TiPt4Al (Cmmm)
functional: LAK
computed Eg: 0.0 eV

ordered MgAl₁.₅In₀.₅Se₄ (R-3m)
functional: r2SCAN meta-GGA
V/N: 23 Å3/atom

ordered In₀.₅Al₀.₅Sb (P-4m2), +1.6% (001) biaxial strain, out-of-plane dimension fixed
functional: PET-MAD-S 1.6+D3(BJ) (machine-learned potential)
softest optical mode frequency at q = 0 (negative if unstable): 43.72 cm^-1

3R-MoS₂ (R3m)
functional: GFN1-xTB (tight binding)
remark: doubtful: it relaxed to a cell whose proportions differ from the given one's by over 8%; without LO-TO splitting
top zone-centre optical mode: 403 cm^-1
expt.: MoS2 (P63/mmc): highest zone-centre phonon 470 cm⁻¹ (300 K, infrared reflectivity)

SrMnGe (strontium manganese germanide) (P4/nmm), +2% uniaxial deformation along [001]
functional: DFT (PBEsol)
softest optical mode frequency at q = 0 (negative if unstable): 81.04 cm^-1

CdInNO (Pmc2₁)
functional: HSE06 hybrid DFT
V/N: 16 Å3/atom

ordered Hf₀.₅Zr₀.₅O₂ (Pmn2₁), under uniaxial strain of +3% in the [100] direction, other dimensions fixed
functional: DFT (PBEsol)
low-frequency dielectric constant: 30
expt.: Hf0.5Zr0.5O2 (alloy, mixed orthorhombic/tetragonal): static permittivity 36 (298 K, 10 nm ALD film, oxygen-rich (10 s ozone dose), 1 kHz, zero bias, small-signal capacitance)

intermetallic LaNiZnAl (R3m)
functional: DFT (PBEsol)
remark: without LO-TO splitting
top zone-centre optical mode: 320 cm^-1

Sr3Ti2HfO9 (P-3m1)
functional: DFT (PBEsol)
electron effective mass m*: 0.59 m0

BaAlSiN₃ (P2₁)
functional: r2SCAN meta-GGA
hole effective mass mh* harmonically averaged over directions: 0.963 m0

Lu₂Al₂GaN₅ (lutetium aluminum gallium nitride) (R-3m), -3.6% uniaxial deformation along [1-100]
functional: r2SCAN meta-GGA
computed min. direct gap: 2.104 eV

BeZn₂SSe₂ (Imm2)
functional: DFT (PBEsol)
formation energy per atom: -0.7 eV atom⁻¹